{"compound": "AuFe2Cl6", "space_group": "No. 5", "method": "r²SCAN+U+rVV10", "volume per atom [Å³ per atom]": 25.9}
{"compound": "KCeBr3", "space_group": "C2/m", "method": "r²SCAN+U", "volume per atom [Å³ per atom]": 35.6}
{"compound": "Ag2Mg6Y", "space_group": "No. 123", "method": "r2SCAN meta-GGA", "volume per atom [Å³ per atom]": 22.3}
{"compound": "PbKRbF6", "space_group": "No. 163", "method": "r2SCAN meta-GGA", "volume per atom [Å³ per atom]": 21.1}
{"compound": "V2CoNi2O8", "space_group": "No. 64", "method": "r²SCAN+U", "volume per atom [Å³ per atom]": 10.8}
{"compound": "Np2CrTl2S6", "space_group": "No. 12", "method": "r²SCAN+rVV10", "volume per atom [Å³ per atom]": 26.2}
{"compound": "C17H12F12N12", "space_group": "No. 82", "method": "r²SCAN+rVV10", "volume per atom [Å³ per atom]": 10.2}
{"compound": "FeSeO4", "space_group": "No. 63", "method": "r²SCAN+U", "volume per atom [Å³ per atom]": 12.6}
{"compound": "TbNd2Na3Se6", "space_group": "No. 12", "method": "r²SCAN+rVV10", "volume per atom [Å³ per atom]": 26.3}
{"compound": "PdLa4PTe2", "space_group": "No. 10", "method": "r²SCAN+rVV10", "volume per atom [Å³ per atom]": 30.7}
{"compound": "Pd14NiTe", "space_group": "No. 38", "method": "r2SCAN meta-GGA", "volume per atom [Å³ per atom]": 15.1}
{"compound": "Sr2As3", "space_group": "Pnna", "method": "r²SCAN+rVV10", "volume per atom [Å³ per atom]": 26.7}
{"compound": "Ge2BrF4", "space_group": "No. 5", "method": "r²SCAN+rVV10", "volume per atom [Å³ per atom]": 18.3}
{"compound": "BeLiRbF4", "space_group": "No. 173", "method": "r2SCAN meta-GGA", "volume per atom [Å³ per atom]": 14.3}
{"compound": "TaNiLaSrO6", "space_group": "No. 216", "method": "r²SCAN+U", "volume per atom [Å³ per atom]": 12.6}
{"compound": "BeSrRbCl5", "space_group": "No. 15", "method": "r²SCAN+rVV10", "volume per atom [Å³ per atom]": 29.6}
{"compound": "CdBaS2", "space_group": "No. 62", "method": "r²SCAN+rVV10", "volume per atom [Å³ per atom]": 26.3, "measured": "volume = 26.38 Å³/atom (diffraction)"}
{"compound": "AuAsF6", "space_group": "No. 206", "method": "r2SCAN meta-GGA", "volume per atom [Å³ per atom]": 13.4}
{"compound": "Tl2Mg(SO4)2·6H2O", "space_group": "P21/c", "method": "r2SCAN meta-GGA", "volume per atom [Å³ per atom]": 10.9}
{"compound": "Au5Rb4Fr", "space_group": "No. 123", "method": "r2SCAN meta-GGA", "volume per atom [Å³ per atom]": 35.6}
{"compound": "Na2TiPoO6", "space_group": "R3", "method": "r2SCAN meta-GGA", "volume per atom [Å³ per atom]": 13.1}
{"compound": "RhPdLa2O6", "space_group": "No. 12", "method": "r2SCAN meta-GGA", "volume per atom [Å³ per atom]": 13.4}
{"compound": "Zr4Ir2In5", "space_group": "P2/m", "method": "r2SCAN meta-GGA", "volume per atom [Å³ per atom]": 21.3}
{"compound": "Ba2MgPd3As4", "space_group": "P-4m2", "method": "r2SCAN meta-GGA", "volume per atom [Å³ per atom]": 21.8}
{"compound": "Al2ZnTi9", "space_group": "No. 123", "method": "r2SCAN meta-GGA", "volume per atom [Å³ per atom]": 16.4}
{"compound": "Sn2Ni5Sr", "space_group": "No. 71", "method": "r2SCAN meta-GGA", "volume per atom [Å³ per atom]": 16.7}
{"compound": "In9Zn4La11", "space_group": "No. 65", "method": "r2SCAN meta-GGA", "volume per atom [Å³ per atom]": 28.6}
{"compound": "FeV2P3O12", "space_group": "No. 2", "method": "r²SCAN+U", "volume per atom [Å³ per atom]": 12.0}
{"compound": "Rh2RuNiLa8", "space_group": "No. 10", "method": "r2SCAN meta-GGA", "volume per atom [Å³ per atom]": 32.6}
{"compound": "CaCo2Zn9", "space_group": "I41/amd", "method": "r2SCAN meta-GGA", "volume per atom [Å³ per atom]": 14.9}
{"compound": "Fe2Ni5Al", "space_group": "I4/mmm", "method": "r2SCAN meta-GGA", "volume per atom [Å³ per atom]": 11.1}
{"compound": "C9H10ClF2NPd", "space_group": "No. 2", "method": "r²SCAN+rVV10", "volume per atom [Å³ per atom]": 9.9, "measured": "volume = 10.46 Å³/atom (110 K, diffraction)"}